Simulation summary

Formula & Space group & Case & expt. & Theory & Result \\
\hline
monoclinic SnHfSi$_{2}$O$_{8}$ & Pm, no. 6 & +2% (001) biaxial strain & - & DFT-PBEsol & mean electron effective mass 0.41 electron masses \\
monoclinic platinum iridium nickel silicide PtIrNi$_{2}$Si$_{4}$ & Pm, no. 6 & - & - & DFT-PBEsol & density 9.722 g/cm³; mean distance to the nearest neighbour 2.320 Å; lattice constant a 5.337 Å; lattice constant b 3.380 Å; lattice constant c 5.843 Å; β of the conventional cell 90.22 ° \\
MgTi2O5 & Cmc21 & - & MgTi2O5 (Cmcm): formation enthalpy -2509 kJ/mol (298 K, NIST-JANAF thermochemical tables) & BLYP & formation energy -3.23 eV per atom \\
tetragonal Zn$_{4}$GeSiO$_{8}$ & I$\bar{4}$, no. 82 & under uniaxial strain of +1.5% in the [100] direction & - & DFT-PBEsol & volume 11.8 Å³ per atom \\
BaTiO3 & Amm2 & - & BaTiO3 (P4mm): band gap 3.2 eV (undoped) & GW (G0W0@PBE) & calculated band gap 4.02 eV \\
alpha-quartz silica & P3$_{2}$21, no. 154 & +2% (0001) biaxial strain & unstrained SiO2 (quartz, P3121): static permittivity 4.58 & r2SCAN+D3(BJ)-ATM & static dielectric constant 4.4 \\
monoclinic copper manganese bismuth selenide CuMn$_{2}$BiSe$_{4}$ & Cm, no. 8 & - & - & DFT-PBEsol & formation energy -0.20 eV per atom \\
tetragonal bismuth ruthenium oxide BiRuO$_{3}$ & P4mm, no. 99 & - & - & rev-vdW-DF2 & formation energy -1.00 eV per atom \\